Q: What does DFT (r2SCAN) give for K2Li2TiSe4 (C222)?
A: The average volume per atom is 26.0 Å^3/atom.

Task: estimate the r2SCAN+rVV10 result for KSnSb (P6_3mc).
Answer: calculated density 4.26 g/cm^3 and E_coh per atom 2.80 eV atom⁻¹

Q: What does PBEsol, Reuss's bound at 300 K give for TaAs (I41md)?
A: The PBEsol Reuss bulk modulus K_R at 300 K is 185 GPa.

Task: estimate the r2SCAN+rVV10 result for PtWO4 (Cmm2).
Answer: calculated density 8.81 g/cm^3 and E_coh per atom 5.80 eV atom⁻¹

Q: What does DFT (r2SCAN) give for BiSI (Pmmn)?
A: The net magnetic moment μ is 0.00 μB per atom.

Task: estimate the DFT (r2SCAN) result for KTlSe (P2_13).
Answer: calculated density 4.95 g/cm^3 and E_coh per atom 2.66 eV atom⁻¹

Q: What does DFT (r2SCAN) give for rock-salt ZrO?
A: The calculated electronic band gap is 0.00 eV.

Task: estimate the DFT-PBEsol result for KAlGe (P4/nmm).
Answer: e-ph-limited resistivity at 300 K, minimised over current direction 58.56 μΩ cm, ρ_max/ρ_min over crystal directions 157.34, resistivity due to phonon scattering at 77 K, calculated with Ziman's formula 15.40 μΩ cm, temperature coefficient of resistivity (TCR) due to electron-phonon scattering at 300 K 0.36 % per K, Drude relaxation time at 300 K 11.6 fs and PBEsol plasma energy 2.20 eV

Task: estimate the r2SCAN+rVV10 result for Tl2Se2Br (I4/mmm).
Answer: ΔH_f -0.47 eV atom⁻¹

Task: estimate the DFT (r2SCAN) result for Ba3Mg4Cu11 (P-3m1).
Answer: ΔH_f -0.07 eV atom⁻¹

Task: estimate the r2SCAN+D4 result for CdClF (Pnma).
Answer: average volume per atom 18.5 Å^3/atom

Q: What does DFT (r2SCAN) give for double hexagonal close-packed FeH?
A: The site magnetic moment (max.) is 2.53 μ_B, the magnetic polarization J is 2.20 T, the magnitude of the spin polarisation P at the Fermi energy is 66 % and the energy by which FM order is favored over the best competing order is 37 meV per magnetic atom.
Experiment gives FeH (ε' (double hcp), P63/mmc) a saturation moment per atom of 1.1 μB (0 K, approximate, x about 1).

Q: What does DFT (r2SCAN) give for PbZrO3 (R-3)?
A: The average volume per atom is 17.5 Å^3/atom.
Experimentally, PbZrO3 (Pbam) has a volume of 14.27 Å³/atom (100 K, diffraction).

Q: What does DFT-PBEsol give for BaPbSn4 (P6/mmm) (wavelength: 800, thickness: 10)?
A: The CIELAB b* is 0.00, the C*_ab is 1, the total solar absorptance of a smooth, flat surface is 27 %, the daylight transmittance at a film thickness of 10 nm is 15 %, the bandwidth of hyperbolic dispersion is 0.00 eV and the 800 nm reflectivity contrast between light polarizations is 29 points.

Task: estimate the DFT (r2SCAN) result for PbF3 (R-3).
Answer: calculated electronic band gap 2.78 eV

Q: What does DFT-PBEsol give for ScSn4 (Cmcm) (wavelength: 633, thickness: 10)?
A: The CIELAB b* is 2, the C*_ab is 4, the total solar absorptance of a smooth, flat surface is 24 %, the daylight transmittance at a film thickness of 10 nm is 19 %, the bandwidth of hyperbolic dispersion is 0.00 eV and the 633 nm reflectivity contrast between light polarizations is 2 points.